Within PBE+U, KGdGeS<sub>4</sub> [P2<sub>1</sub>] is found to have a net moment of 1.00 μB/atom. Within r²SCAN+rVV10, L10 iron palladium (antiferromagnetic order between adjacent (100) planes) is found to have a net moment of 0.00 μB/atom. In experiments on FePd (disordered fcc, Fm-3m), the saturation moment per atom is 1.5 μB (298 K, atomically disordered). Within DFT-LDA, Heusler Co<sub>2</sub>MnGa is found to have a net moment of 1.01 μB/atom. Experiment gives Co2MnGa (Fm-3m) a saturation moment per atom of 1 μB (L21 full Heusler, single crystal, SQUID magnetometry). Within PBE+U, LiNi<sub>5</sub>O<sub>5</sub>F [P4/mmm] is found to have a net moment of 0.00 μB/atom. Within r2SCAN meta-GGA, LiHgCrF<sub>6</sub> [P-31c] is found to have a net moment of 0.33 μB/atom. Within r2SCAN meta-GGA, manganese diboride (MnB<sub>2</sub>) [P6/mmm] (-1.6% equibiaxial strain in (0001)) is found to have a net moment of 0.00 μB/atom. When unstrained MnB2 (AlB2 type, P6/mmm) is measured, the saturation moment per atom is 0.0833 μB (bulk magnetic measurements). Fe<sub>6</sub>CoNi [Amm2] was studied in GGA-PBEsol, where its net moment equals 2.14 μB/atom. Within GGA-PBEsol, KCu<sub>3</sub>MnS<sub>4</sub> [P-43m] (under biaxial strain of +1.5% in the (001) plane, other dimensions fixed) is found to have a net moment of 0.33 μB/atom. Pb<sub>2</sub>CoHgO<sub>4</sub> [P4/mmm] was studied in WC, where its net moment equals 0.23 μB/atom. FeCoPdNi [Pmmm] was studied in GGA-PBE, where its net moment equals 1.38 μB/atom. When Fe0.25Co0.25Ni0.25Pd0.25 (alloy, Fm-3m) is measured, the saturation moment per atom is 1.478 μB (magnetization isotherm at 50 K). Cs<sub>2</sub>RbCo<sub>2</sub>F<sub>9</sub> [P6<sub>3</sub>/mmc] was studied in PBE+U, where its net moment equals 0.57 μB/atom. Ti<sub>3</sub>Mn<sub>3</sub>InP [Amm2] (keeping the Ti<sub>3</sub>Mn<sub>3</sub>InAs lattice) was studied in GGA-PBEsol (remark: doubtful), where its net moment equals 0.61 μB/atom. Within WC, CoCu<sub>3</sub> [R-3m] (under biaxial strain of -4.5% in the (11-20) plane, other dimensions fixed) is found to have a net moment of 0.31 μB/atom. AuNiO<sub>2</sub> [P6<sub>3</sub>/mmc] (ε_[1-100] = +3%, uniaxial) was studied in DFT-LDA, where its net moment equals 0.13 μB/atom. CoAgAl<sub>2</sub> [P4/mmm] (-1% equibiaxial strain in (001)) was studied in r2SCAN meta-GGA, where its net moment equals 0.14 μB/atom. Mn2Co4GeSb [R-3m] was studied in GGA-PBE, where its net moment equals 1.37 μB/atom. Within GGA-PBEsol, MnFeCo<sub>2</sub>Ni<sub>4</sub> [Pmm2] (+1.5% equibiaxial strain in (001)) is found to have a net moment of 1.33 μB/atom. Within GGA-PBE, LiCo2O4 [P2/m] (+1.5% uniaxial strain along [010]) (remark: doubtful) is found to have a net moment of 0.01 μB/atom. MgHg<sub>2</sub>CoO<sub>4</sub> [Cm] (keeping the MgCd<sub>2</sub>CoO<sub>4</sub> lattice) was studied in optB88-vdW, where its net moment equals 0.00 μB/atom. Within GGA-PBEsol, VMnNi<sub>6</sub> [Pmm2] ([010]–[100] shear strain: +4.5%) is found to have a net moment of 0.44 μB/atom. Within rev-vdW-DF2, Li<sub>2</sub>Co<sub>3</sub>F<sub>8</sub> [R-3m] (at p = 2 GPa) is found to have a net moment of 0.69 μB/atom. FePtNi2 [Cmmm] was studied in revPBE, where its net moment equals 1.13 μB/atom. Within PBE+U, CsRb<sub>2</sub>FeF<sub>5</sub> [P4/mbm] is found to have a net moment of 0.44 μB/atom. Within PBE+U, VGaO2F2 [C2/c] is found to have a net moment of 0.33 μB/atom.